compound & symmetry & system & experiment & method & remark & result \\
\hline
La$_{6}$P$_{3}$As$_{2}$Bi & P-1 & neutral vacancy on the As sublattice, 36 atoms per supercell & - & r²SCAN+D3(BJ) & doubtful: the moment doesn't fit the electron count, so bands are partly filled on this k-mesh & net magnetic moment of the simulation cell (spin only) 1.172 Bohr magnetons; highest spin moment of any atom 0.039 Bohr magnetons \\
9R Li & R-3m & (0001) surface, 14.9 Å film & bulk Li (R-3m): band gap 0 eV (a metal, no gap) & TASK & - & calculated energy band gap 0.00 eV \\
SrAu$_{2}$Ag$_{2}$ & I4/mmm & Li dopant on an Ag site, site fraction 1/10 & - & r2SCAN meta-GGA & - & lattice parameter along the a axis 4.188 Å; unit-cell edge length c 12.88 Å; average nearest-neighbor distance at the 8-coordinate dopant site 2.858 Å; atomic volume change ΔΩ/Ω$_{0}$ -0.322 % \\
Ti4IrRh & P4/mmm & (101) surface, 8.7 Å film & - & SG4 & doubtful: it includes the strain energy of another functional's geometry & surface formation energy 2.66 J/m2 \\
La$_{2}$Pd$_{5}$Ge$_{2}$ & P4/mmm & neutral Pd-on-Ge antisite defect, 36-atom cell, chemical potentials of the pure elements & - & SevenNet-l3i5 (machine-learned potential) & - & defect formation energy 0.25 eV \\
RuCoGaGe & F-43m & (110) surface, 8.3 Å film & - & HSEsol & - & WF 4.98 eV \\
LaAg$_{2}$Al$_{2}$(100) & I4/mmm & 4.5 Å thick film & - & r2SCAN meta-GGA & - & ⟨d$_{NN}$⟩ 2.727 Å; film thickness (nucleus to nucleus) 2.570 Å; minimum interatomic distance 2.629 Å \\
Cd$_{8}$S$_{3}$O$_{2}$SeTe$_{2}$ & Pmm2 & - & - & DFT (PBEsol) & - & E$_{f}$ -0.55 eV per atom \\
VNiGa & I4mm & neutral vanadium-on-Ni antisite defect, 27-atom cell, chemical potentials of the pure elements & - & BEEF-vdW & doubtful: it includes the strain energy of another functional's geometry & defect formation energy 1.16 eV \\
Nb$_{4}$NiInC$_{2}$ & P-6m2 & - & - & r2SCAN meta-GGA & - & lattice parameter along the a axis 3.142 Å; unit-cell edge length c 13.62 Å; ρ$_{calc}$ 8.114 g/cm³; ⟨d$_{NN}$⟩ 2.352 Å; minimum interatomic distance 2.189 Å \\
Ba$_{2}$MgB$_{2}$S$_{6}$(100) & C2/m & 5.0 Å thick film & - & HSE06 hybrid DFT & - & ⟨d$_{NN}$⟩ 2.115 Å; film thickness (nucleus to nucleus) 4.733 Å; minimum interatomic distance 1.779 Å \\
K$_{2}$NaNbO$_{4}$(100) & I-4 & 14.3 Å thick film & - & r2SCAN meta-GGA & - & IP 5.76 eV \\